crystal & symmetry & system & measured & method & remark & result \\
\hline
Mn3BSb & Pm-3m & - & - & r²SCAN & - & energy of formation -0.1 eV/atom \\
MgCrS2 (magnesium chromium sulfide) & C2/c & - & - & r²SCAN & - & shear modulus 47 GPa; Young's modulus 116 GPa \\
CdSn2As2 (cadmium tin arsenide) & R-3m & - & - & r²SCAN+rVV10 & - & density 6.85 g/cm³; energy above competing phases 40 meV/atom; cohesive energy 2.98 eV/atom; states at Fermi level 0.26 per eV per atom \\
FeSnSe3 & I-4m2 & - & - & r²SCAN+rVV10 & - & net moment 0.0 μB/atom \\
MnTh2N3 (manganese thorium nitride) & Immm & (001) face & - & r²SCAN & - & surface energy 1.5 J/m2 \\
titanium monoarsenide (TiAs) & P63/mmc & - & - & PBEsol & - & calculated band gap 0.0 eV \\
MoN & P63/mmc & - & MoN (phase not stated): formation enthalpy -70 kJ/mol & r²SCAN & - & energy of formation -0.5 eV/atom \\
BiAlSe2F4 & P1 & - & - & r²SCAN+rVV10 & - & energy of formation -2.4 eV/atom \\
Pb2InGaTe5 (lead indium gallium telluride) & Cm & - & - & r²SCAN+rVV10 & - & energy of formation -0.3 eV/atom \\
ZrNbMoN5 (zirconium niobium molybdenum nitride) & C2/m & no spin & - & r²SCAN & - & volume 13 Å³/atom \\
CsMnAs (cesium manganese arsenide) & P4/nmm & (001) face & - & r²SCAN+rVV10 & - & work function 1.6 eV \\
SrY3HfN5 & R3m & - & - & r²SCAN & - & volume 15 Å³/atom \\
Cs2ZnMn2TeF6 & C2221 & - & - & HSE06 & - & mean altermagnetic splitting in HSE06 0.082 eV \\
petzite Ag3AuTe2 & - & - & density 9.22 g/cm³ (petzite, X-ray density) & r²SCAN & - & density 9.00 g/cm³; energy above competing phases 0 meV/atom; cohesive energy 2.86 eV/atom \\
VAsO5 & P1 & - & VAsO5 (P21/c): volume 11.92 Å³/atom (298 K, diffraction) & r²SCAN & - & volume 18 Å³/atom \\
Sr5ZnP4 (strontium zinc phosphide) & Cmcm & no spin & - & r²SCAN & - & density 3.53 g/cm³; cohesive energy 3.56 eV/atom; states at Fermi level 0.101 per eV per atom \\
Cr2IrO6 & P42/mnm & double counting: following, bands: pbesol, kelvin: 600 & - & PBEsol+DMFT at 600 K & - & magnetic ions' share of the states at the poorer edge of the gap by DMFT, taken as 0 if there is no gap or a wide band sets it 0.00 % \\
TlAuHfO5 (thallium gold hafnium oxide) & P1 & - & - & r²SCAN & - & calculated least direct gap 1.74 eV \\
Nb2MnC2 (niobium manganese carbide) & P-3m1 & - & - & r²SCAN & - & volume 12 Å³/atom \\
CuTaWO7 (copper tantalum tungsten oxide) & P1 & - & - & r²SCAN+rVV10 & - & largest atomic moment 0.95 μB; magnetisation 0.00 T; lead of parallel spins over the best other order -56 meV per magnetic atom \\
germanium(II) selenide (GeSe) & R-3m & - & - & r²SCAN+rVV10 & - & net moment 0.0 μB/atom \\
Re2TcO6 (rhenium technetium oxide) & P-31m & (10-12) face & - & r²SCAN & - & surface energy 1.8 J/m2 \\
Ni2Al2O5 (nickel aluminum oxide) & P21/m & - & - & r²SCAN+U & - & energy of formation -2.4 eV/atom \\
Mg2Ga2PN5 & Cmc21 & - & - & r²SCAN+rVV10 & - & energy of formation -0.9 eV/atom \\
Co4Mn4Si7PN16 & P1 & - & - & r²SCAN & - & bulk modulus 200 GPa \\
Li9Be2As2O2Cl3 & I4/mmm & - & - & SCAN & - & net moment 0.0 μB/atom \\
La4CuTi2O11 (lanthanum copper titanium oxide) & Amm2 & - & - & HSE06 & - & calculated least direct gap 2.82 eV; density 5.58 g/cm³; energy above competing phases 150 meV/atom \\
YSnVS5 (yttrium tin vanadium sulfide) & C2/m & - & - & r²SCAN+rVV10 & the magnetic order is undecided & net moment 0.2 μB/atom \\
manganese(II) orthogermanate (Mn2GeO4) & P-42m & - & Mn2GeO4 (high-pressure form, orthorhombic, Pbam): density 5.69 g/cm³ (X-ray density, X-ray diffraction) & r²SCAN & - & density 4.22 g/cm³; cohesive energy 4.92 eV/atom \\
ScGaO2 & R-3m & - & - & r²SCAN & - & volume 13 Å³/atom \\
RuSiO4 & C2 & - & - & r²SCAN & the magnetic order is undecided & net moment 0.0 μB/atom \\
BaVO3 & Pm-3m & - & - & r²SCAN & - & net moment 0.2 μB/atom \\